Formula, Symmetry, System, Functional, Volume [Å³/atom], experimental value
Fe2Ge3O8, No. 12, -, r2SCAN+U, 11, -
stannite-type Cu2HgSnTe4, -, -, r2SCAN+rVV10, 30, -
NaAuTe, No. 216, non-spin-polarized, r2SCAN+rVV10, 24, NaAuTe (P63/mmc): volume 25.54 Å³/atom (diffraction)
Ca3SnSi2O9, No. 14, -, DFT-HSE06, 13, -